Sn4S5Se3 [Cm], on the lattice of Mo4S5Se3 by DFT-PBE → density of states within about 0.4 eV of the Fermi level 0.393 states/eV per atom
brownmillerite-type Sr<sub>2</sub>Fe<sub>2</sub>O<sub>5</sub> [Ima2, no. 46], FM state by DFT-PBEsol → density of states within about 0.4 eV of the Fermi level 0.451 states/eV per atom, spin polarisation near the Fermi level -35.29 %, largest spin moment on one atom 3.511 μB [experimental value: Sr2Fe2O5 (Pnma): ordered moment 4.5 μB (for Fe, 77 K)]
Sn<sub>2</sub>Si<sub>4</sub>C<sub>3</sub>Ge<sub>3</sub> [Cm, no. 8], -1.2% (010) biaxial strain by DFT-PBEsol → density of states within about 0.4 eV of the Fermi level 0.132 states/eV per atom, energy relative to the unstrained cell 3.588 meV/atom, mean in-plane stress, positive in tension -2.929 GPa
ZrTi<sub>6</sub>PtSi<sub>8</sub> [Pm, no. 6], under 7.5 GPa by DFT-r2SCAN → density of states within about 0.4 eV of the Fermi level 0.457 states/eV per atom
CoNiSi<sub>4</sub> [C2/m, no. 12], -2.4% (001) biaxial strain by DFT-PBEsol → density of states within about 0.4 eV of the Fermi level 0.172 states/eV per atom, energy relative to the unstrained cell 13.45 meV/atom, mean in-plane stress, positive in tension -7.399 GPa
InGaTe2 [P4/ncc] by vdW-DF-cx → density of states within about 0.4 eV of the Fermi level 0.115 states/eV per atom
CaMgCo2Al8 [Cmmm], -1% biaxial strain in the (001) plane by DFT-PBE → density of states within about 0.4 eV of the Fermi level 0.295 states/eV per atom, energy relative to the unstrained cell 1.624 meV/atom, mean in-plane stress, positive in tension -1.434 GPa
TiTa<sub>3</sub>Co<sub>8</sub> [P-4m2, no. 115] by DFT-PBEsol → density of states within about 0.4 eV of the Fermi level 1.398 states/eV per atom, spin polarisation near the Fermi level -10.45 %, largest spin moment on one atom 0.322 μB
HfWTi<sub>2</sub>O<sub>8</sub> [Pmmm, no. 47] by DFT-PBEsol (remark: doubtful) → density of states within about 0.4 eV of the Fermi level 0.400 states/eV per atom, spin polarisation near the Fermi level 31.01 %
Pt<sub>7</sub>NiGe<sub>3</sub>Si<sub>5</sub> [Pm, no. 6], -2.4% (001) biaxial strain by DFT-PBE → density of states within about 0.4 eV of the Fermi level 0.301 states/eV per atom
InB<sub>5</sub>N<sub>6</sub> [P-6m2, no. 187] by LAK (remark: doubtful) → density of states within about 0.4 eV of the Fermi level 0.076 states/eV per atom
Ti<sub>5</sub>Ga<sub>4</sub> [P6<sub>3</sub>/mcm, no. 193], -1.6% (0001) biaxial strain by DFT-r2SCAN → density of states within about 0.4 eV of the Fermi level 0.962 states/eV per atom, energy relative to the unstrained cell 7.437 meV/atom, mean in-plane stress, positive in tension -4.958 GPa
PtTi [P4/mmm, no. 123], in the unit cell of PtFe by PW91 → density of states within about 0.4 eV of the Fermi level 1.076 states/eV per atom
L10 FePd [P4/mmm, no. 123], magnetic moments reversed on every other (100) plane by r²SCAN+rVV10 → density of states within about 0.4 eV of the Fermi level 0.787 states/eV per atom, largest spin moment on one atom 3.238 μB [experimental value: FePd (P4/mmm): ordered moment 3.01 μB (for Fe, extrapolated from room temperature to 0 K, by neutron diffraction)]
Ga<sub>4</sub>Al<sub>2</sub>N<sub>3</sub>P<sub>3</sub> [Cm, no. 8], -3% (100) biaxial strain by DFT-PBEsol → density of states within about 0.4 eV of the Fermi level 0.035 states/eV per atom, energy relative to the unstrained cell 17.70 meV/atom, mean in-plane stress, positive in tension -6.262 GPa
La<sub>5</sub>In<sub>3</sub> [P6<sub>3</sub>/mcm, no. 193] by DFT (LDA) → density of states within about 0.4 eV of the Fermi level 1.485 states/eV per atom